First-principles data

DFT-r2SCAN predicts that Cd2SeTe (P-4m2) has a calculated band-gap energy of 0.9 eV. When Bi2Se3 (R-3m) is measured, the formation enthalpy is -139.6 kJ/mol, or -0.2894 eV/atom (powder, 298 K, EMF of concentration cells). PBE+D3(BJ) gives paraguanajuatite (bismuth triselenide) an E_f of -0.4 eV atom⁻¹. DFT-PBE predicts that Ni2MgGe (Fm-3m) has an elastic stiffness coefficient c44 of 47.72 GPa, a Poisson's ratio (Voigt–Reuss–Hill average) of 0.383, a longitudinal wave speed c_L in a polycrystal of 4.880 km/s, a transverse sound velocity v_t of the polycrystalline aggregate of 2.128 km/s and a θ_D from elastic constants of 302.4 K. DFT (LDA) predicts that the titanium molybdenum aluminum carbide Ti3Mo3Al2C4 (P-3m1) has a DOS near E_F (about ±0.4 eV) of 0.397 states/eV per atom. DFT-PBE predicts that HfSiC2 (R3m) (under uniaxial strain of +1.5% in the [1-100] direction) (remark: without LO-TO splitting) has a highest-frequency Γ mode without LO–TO splitting of 761 cm-1. revTPSS predicts that the lutetium gallium aluminum oxide Lu2GaAlO6 (C2/m) (remark: doubtful: it includes the strain energy of another functional's geometry) has an E_f of -3.0 eV atom⁻¹. DFT-PBEsol predicts that SnMg4SiO8 (P3m1) has a cell volume per atom of 11 Å³ per atom. DFT-PBE predicts that the tantalum tungsten carbide Ta3W2C5 (Immm) ((001) biaxial strain, ε = -1%) has a DOS near E_F (about ±0.2 eV) of 0.376 states/eV per atom, a strain-induced change in total energy of 4.617 meV/atom and a mean in-plane normal stress in the tension-positive convention of -6.940 GPa. In the lab, NiSe (P63/mmc) shows a volume of 15.55 Å³/atom (diffraction). DFT-PBEsol gives nickel(II) selenide (NiSe) (Fm-3m) a cell volume per atom of 15 Å³ per atom. DFT-HSE06 gives ScB2N3 (C2/m) (remark: doubtful: the cells may differ in a second way, such as a distortion that only some of them made, so their differences needn't come from the stated change) a calculated band-gap energy of 2.8 eV. MACE-MPA-0 (machine-learned potential) predicts that Ga2B3N4As (Imm2) (remark: doubtful: it relaxed to a cell whose proportions differ from the given one's by over 8%) has a polycrystalline shear modulus in the Voigt-Reuss-Hill approximation of 108.7 GPa, a Young's modulus (Voigt–Reuss–Hill average) of 276.5 GPa, a Poisson's ratio (Voigt–Reuss–Hill average) of 0.273, a Vickers hardness (empirical model) of 16.41 GPa, a longitudinal wave speed c_L in a polycrystal of 8.095 km/s and a transverse sound velocity v_t of the polycrystalline aggregate of 4.527 km/s. MACE-MPA-0 (machine-learned potential) predicts that BaCaZr2O6 (Cmcm) (remark: without LO-TO splitting) has a highest-frequency Γ mode without LO–TO splitting of 734 cm-1.